formula; space group; system; experiment; theory; remark; calculated energy gap [eV]
rhombohedral Sc6InN7; R-3m, no. 166; -; -; optB86b-vdW; -; 0.3
cubic zirconium silicate; F-43m, no. 216; biaxial ε∥ = -0.5%, (110) plane; unstrained ZrSiO4 (I41/amd): band gap 7.1 eV (estimate from synchrotron-excited luminescence spectra); B3LYP; -; 6.7
rhombohedral LuGa2AlO6; R3, no. 146; R3 configuration, 23% heteroatomic pairs; -; mBJ; -; 5.2
trigonal VSn2S3Se3; P3m1, no. 156; -3% biaxial strain in (0001), no Poisson relaxation; -; PBE+D3(BJ); -; 0.0
orthorhombic Sr2CaTi3O9; Cmmm, no. 65; uniaxial strain ε = +1% along [010]; -; DFT-LDA; -; 1.8
Ti2C; R-3m; -0.5% biaxial strain in the (10-10) plane; -; DFT (PBEsol); -; 0.0
rhombohedral lithium bismuthate; R-3, no. 148; -; LiBiO3 (Pccn): optical gap 1.7 eV (diffuse reflectance); vdW-DF-cx; -; 0.9
monoclinic ordered Sn0.75Ge0.25O2; C2/m, no. 12; -; -; r2SCAN+rVV10; -; 1.6
HfTi2VO8; Pm; +0.8% uniaxial strain along [100]; -; HSEsol; -; 2.7
PbSnO2; R3m; -; -; DFT (PBE); -; 1.1
trigonal In2AlP3; P3m1, no. 156; -; -; PBE0; -; 2.5
B1 sodium bromide; -; -; band gap 7.5 eV (NaCl structure, approximate value); DFT-LDA; -; 3.7
hexagonal AgMnP; P-62m, no. 189; -; -; DFT (PBE); -; 0.0
Co3S4; Fd-3m; +0.75% biaxial strain in the (110) plane; -; r2SCAN meta-GGA; -; 0.0
Ba2TiRuO6; P4/mmm; -0.5% biaxial strain in the (001) plane; -; WC; -; 0.0
orthorhombic InGaAlSb3; Imm2, no. 44; -; -; PBE+D3; -; 0.2
rhombohedral YScInAlO6; R3, no. 146; +3% [1-100] uniaxial strain, lateral dimensions fixed; -; HSE06 hybrid DFT; -; 5.0
cubic B4SbP3; P-43m, no. 215; biaxial ε∥ = +1%, (110) plane; -; HSE06@PBE; -; 1.5
trigonal NbReS3Se; P3m1, no. 156; -; -; DFT (PBE); -; 0.0
trigonal lanthanum titanium trioxide; P3m1, no. 156; cell parameters taken from LaScO3; unstrained LaTiO3 (orthorhombic perovskite, Pbnm, Pnma): band gap 0.2 eV; HSEsol; -; 0.0
rhombohedral ordered Si0.5Ge0.5; R-3m, no. 166; +3% biaxial strain in (10-10), no Poisson relaxation; Si0.5Ge0.5 (alloy, amorphous): optical gap 1.43 eV (film, hydrogenated a-Si,Ge:H, about 50 at.% Ge, magnetron sputtered, Tauc plot); HSE06 hybrid DFT; doubtful: the step to a band edge, which was taken from another method's bands, may not hold here; 0.6
β-GaAlO3; C2/m, no. 12; uniaxial strain ε = +1.5% along [010]; GaAlO3 (alloy, R-3c): band gap 6.45 eV (film, XPS energy-loss onset); DFT (PBE); -; 3.1
cubic Cs2LiScCl6; Fm-3m, no. 225; external pressure of 4 GPa; -; PBE0; -; 6.2
tetragonal ordered MgS0.5Se0.5; P4/mmm, no. 123; +1.5% [110] uniaxial strain, lateral dimensions fixed; -; HSE06@PBE; -; 3.1